Simulation summary

compound; symmetry; system; functional; remark; result; experiment
β-Si₃N₄; -; C_N (site 1 of 2), 1/16 substitution; mBJ; -; "total spin magnetic moment of the cell 1 μ_B; maximum site-projected spin moment 0.410 μ_B"; -
Ga3InN4; Cm; (010) surface, 5.0 Å film; PBE; -; surface energy γ 1.49 J m⁻²; -
(101̄0)-oriented AlN surface; -; 8.1 Å thick film; PBEsol; -; electron affinity 3.17 eV; AlN (P63mc): electron affinity 1.9 eV
Ga₂TeSe; P3m1, no. 156; -; PBE+D3(BJ); -; "lattice constant a 3.936 angstrom; unit-cell edge length c 16.14 angstrom; density ρ 5.306 g cm⁻³; average nearest-neighbor distance 2.512 angstrom; mean interlayer distance 8.069 angstrom"; -
(100)-oriented In₃NPAs surface; Imm2, no. 44; 8.0 Å thick film; PBE; -; work function 4.69 eV; -
VNbO4; Cmmm; -; PBEsol; -; "DOS near E_F (about ±0.4 eV) 0.538 states/eV per atom; near-E_F spin polarization 76.78 %; maximum site-projected spin moment 1.487 μ_B"; -
MgAl₂; -; (11-20) film, approximately 7 Å thick, {110} in cubic notation; LDA; -; work function 3.79 eV; -
WMoSi₄; Cmmm, no. 65; -; PBE; -; "G_H 185.0 GPa; Young's modulus (Voigt–Reuss–Hill average) 430.0 GPa"; -
pyrite-type NiAs2; Pa-3; -; r²SCAN; -; DOS near E_F (about ±0.4 eV) 0.256 states/eV per atom; -
InGaSSe; P3m1, no. 156; -; PET-MAD-S 1.6+D3(BJ) (machine-learned potential); -; average volume per atom 25.3 Å³/atom; -
2H-VTe₂; -; sheet, 2-layer slab; rev-vdW-DF2; -; total magnetic moment per atom 0.31 μB/atom; -
AlInGa₄P₃As₃; P1, no. 1; -; PBEsol; -; "orientationally averaged effective hole mass (harmonic average) 0.144 m_0; G_H 42.71 GPa; Young's modulus (Voigt–Reuss–Hill average) 107.4 GPa; largest normal-mode wavenumber at the simulation cell's Brillouin-zone center 395.0 1/cm; mixing enthalpy with respect to P1 In₂Ga₄P₃As₃ and P1 Al₂Ga₄P₃As₃ 8.261 meV atom⁻¹; ν_VRH 0.258"; -
NaSbO₂; C2/c, no. 15; -; PBEsol; -; lowest optical phonon frequency at Γ (imaginary shown as negative) 68.44 1/cm; -
(110)-oriented HfTiN₂ surface; P4/mmm, no. 123; 6.6 Å thick film; PBE; -; work function 2.51 eV; -
MoSeTe; P6₃mc, no. 186; sheet, 2-layer slab; rev-vdW-DF2; doubtful; VBM depth below vacuum 4.37 eV; -
(112̄0)-oriented InAlSbAs surface; P3m1, no. 156; 15.3 Å thick film; PBEsol0; -; theoretical electronic band gap 1.71 eV; -
BiSb₃Se₂S₄; Pm, no. 6; -; PBEsol0; -; theoretical electronic band gap 1.13 eV; -
Ti2AlN; P63/mmc; neutral N vacancy, 32-atom cell, from the pure elements; PET-MAD-S 1.6 (machine-learned potential); -; ΔE_f 5.11 eV; -
LuScO₃; P3m1, no. 156; Pb_Sc, 1/6 substitution; TPSS; doubtful: it includes the strain energy of another functional's geometry; energy of substitution 7.15 eV; -
GaAl₂PAs₂; Cm, no. 8; Te_P, 1/6 substitution; r²SCAN; doubtful; energy of substitution 1.66 eV; -
(111)-oriented Si surface; -; H-passivated thin film, t = 15.8 Å; HSE06; -; theoretical min. direct gap 2.367 eV; bulk Si (Fd-3m): smallest direct gap 3.4 eV (298 K, at Γ)
cubic CdF₂; -; -; PBEsol+D3(BJ); -; theoretical min. direct gap 3.243 eV; smallest direct gap 8.4 eV
(112̄0)-oriented alpha-Tl surface; -; 10.3 Å thick film; WC; doubtful: it includes the strain energy of another functional's geometry; surface energy γ 0.43 J m⁻²; Tl (phase not stated): mean surface energy 0.562 J/m² (545 K, in vacuum or argon)
MgSn₂Pb₂Se₃Te₂; Cm, no. 8; -; HSE06@PBE; -; theoretical electronic band gap 0.70 eV; -